First-principles data

When a neutral vacant Se site (Va_Se) (site 3 of 3) in ordered Hf0.5Zr0.5S0.5Se1.5 [P2/m] (vs. pure elements, 24 atoms/cell) is calculated with rVV10, the defect formation energy is 3.45 eV. When a substitutional Bi impurity at the vanadium site (Bi_V) (site 1 of 9) in V9Te8 [P1] (1 in every 18 substituted) is calculated with HSE06 (remark: doubtful), the M_tot per cell is 24 Bohr magnetons and the largest atomic spin magnetic moment is 2.538 Bohr magnetons. We ran HSE06 on NiMn2O8 [P-3] and found that its calculated band-gap energy is 1.95 eV. We ran SevenNet-l3i5 (machine-learned potential) on La6As3BiSb2 [C2/m] and found that its cell volume per atom is 32.7 Å³/atom. We ran BEEF-vdW on Nb2CuSi2 [Immm] and found that its D(E) averaged from about 0.2 eV below to about 0.2 eV above EF is 0.466 states/eV per atom. When a (001) film of SrCa4Au2 (about 8 Å thick (on the ordered crystal's own axes), with Ba for the outermost Ca) is calculated with r²SCAN, the D(E) averaged from about 0.2 eV below to about 0.2 eV above EF is 0.794 states/eV per atom. When CsO2Cl(100) [Cmcm] (9.7-Å-thick slab) is calculated with r²SCAN, the ionization energy is 4.94 eV. When Ru2NdCP [Cmcm] is calculated with r²SCAN, the net magnetic moment μ is 0.63 μB per atom. When a substitutional Ta impurity at the Hf site (Ta_Hf) in Nb3HfO6 [R-3] (1 in every 4 substituted) is calculated with r²SCAN, the a-axis length is 8.132 Å, the unit-cell edge length c is 14.55 Å, the avg. dopant–NN distance (6 neighbors) is 2.016 Å and the lattice volume change on a per-atom basis is -0.519 %. We ran HSE06 on a substitutional Ge impurity at the P site (Ge_P) (site 3 of 3) in In7P6As [Imm2] (1 in every 12 substituted) and found that its calculated electronic gap between occupied and empty levels is 0.000 eV. We ran rVV10 on a neutral vacant Se site (Va_Se) (site 3 of 8) in PtSn2TiSe8 [P1] (supercell of 24 atoms) and found that its average outward displacement of the defect's nearest neighbors is 0.128 Å and its largest displacement of a host atom is 0.475 Å. We ran OFR2 on the (100) surface of Pd5Se [C2/m] (15.4 Å film) and found that its D(E) averaged from about 0.2 eV below to about 0.2 eV above EF is 0.967 states/eV per atom. When F substituting for N (site 4 of 8) in ZnN6 [C2] (8.33% F) is calculated with r2SCAN+rVV10 (remark: doubtful: it relaxed to a cell whose proportions differ from the given one's by over 8%), the calculated widest DOS gap near the Fermi level EF is 1.618 eV and the calculated electronic gap between occupied and empty levels is 1.618 eV. When a neutral vacant N site (Va_N) in ZnLi4N2 [R-3m] (vs. pure elements, 28 atoms/cell) is calculated with MS1 (remark: doubtful: it includes the strain energy of another functional's geometry), the defect formation energy is 2.12 eV. We ran MACE-MPA-0 (machine-learned potential) on Ti3Co2Si3 [Cmcm] and found that its cell volume per atom is 13.6 Å³/atom. When a substitutional Ge impurity at the Sn site (Ge_Sn) (site 2 of 2) in Sn4MgSe5 [C2/m] (1 in every 12 substituted) is calculated with PBEsol, the D(E) averaged from about 0.4 eV below to about 0.4 eV above EF is 0.078 states/eV per atom. We ran vdW-DF3-opt2 on Au5Ta [P-62m] (remark: doubtful: it includes the strain energy of another functional's geometry) and found that its formation energy from the elements is -0.04 eV per atom. When HgTe [P42/mnm] is calculated with MACE-MPA-0+D3(BJ) (machine-learned potential), the cell volume per atom is 37.5 Å³/atom. Experiment gives HgTe (F-43m) a volume of 34.01 Å³/atom (diffraction). When a substitutional Zn impurity at the In site (Zn_In) (6-fold site) in orthorhombic In2Ba2O5 (1 in every 8 substituted) is calculated with HSE06, the calculated widest DOS gap near the Fermi level EF is 1.752 eV and the calculated electronic gap between occupied and empty levels is 0.000 eV. In the lab, In2Ba2O5 (Ima2) shows an optical gap of 2.94 eV (at an unstated temperature, by diffuse reflectance spectroscopy, on a polycrystal). When SnCd2S2Se(11-20) [P3m1] (4.0-Å-thick slab) is calculated with SOGGA, the ionization energy is 5.48 eV. When Sc2Ge(001) [P4/nmm] (14.8-Å-thick slab) is calculated with vdW-DF3-opt2 (remark: doubtful: it includes the strain energy of another functional's geometry), the E_surf is 1.10 J/m². We ran HSE06 on Sn substituting for Pt in Pt3In7 [Im-3m] (1 in 12) and found that its D(E) averaged from about 0.4 eV below to about 0.4 eV above EF is 0.200 states/eV per atom. We ran r²SCAN on Cu3Au-type Ni3Mn (remark: doubtful: the average over energy may be far from the value at the Fermi level itself, and can even change the other way) and found that its D(E) averaged from about 0.4 eV below to about 0.4 eV above EF is 0.647 states/eV per atom. When a substitutional W impurity at the Hf site (W_Hf) in ordered Mg0.5Zn0.5Hf0.5Zr0.5 [P4mm] (1 in every 8 substituted) is calculated with BEEF-vdW, the D(E) averaged from about 0.4 eV below to about 0.4 eV above EF is 0.735 states/eV per atom. When Hf5Ru4In [P4/mmm] is calculated with PET-OMat-S (machine-learned potential), the cell volume per atom is 18.2 Å³/atom. When a sheet of W2S2SeTe [Cm] (2 layers) is calculated with r2SCAN+D3(BJ) (remark: doubtful), the ionization energy is 5.90 eV. When Cd2Ag3CuGe2Se4Te4 [P1] is calculated with LDA (remark: doubtful: it includes the strain energy of another functional's geometry), the formation energy from the elements is -0.07 eV per atom. When Zr2N2O(001) [C2/m] (12.2-Å-thick slab) is calculated with LDA, the E_vac − E_CBM is 3.85 eV. We ran PBEsol on a substitutional Be impurity at the Si site (Be_Si) in CaF2-type CoSi2 (1 in every 32 substituted) (remark: doubtful) and found that its energy of substitution is 1.22 eV. When AlZn3Sc2(10-10) [P63/mmc] (9.1-Å-thick slab) is calculated with r²SCAN, the vacuum work function is 3.52 eV. When RuAsSe(001) [P21/c] (11.3-Å-thick slab) is calculated with HSE06, the calculated band-gap energy is 0.00 eV. We ran HSE06 on a substitutional Y impurity at the La site (Y_La) in ordered LaZn2Ga0.5Al1.5 [C222] (1 in every 6 substituted) and found that its D(E) averaged from about 0.4 eV below to about 0.4 eV above EF is 0.247 states/eV per atom.